| Compound | Space group | Case | Theory | Calculated band gap [eV] | measured |
|---|---|---|---|---|---|
| 2H-SiC | P63mc | (10-10) surface, 13.3 Å film, hydrogen-capped | HSE | 3.54 | bulk SiC (2H, P63mc): band gap 3.2 eV |
| Zn2Te3O8 | C2/c | (001) surface, 17.3 Å film | GGA-PBEsol | 3.27 | bulk Zn2Te3O8 (C2/c): band gap 3.75 eV (single crystal, optical absorption) |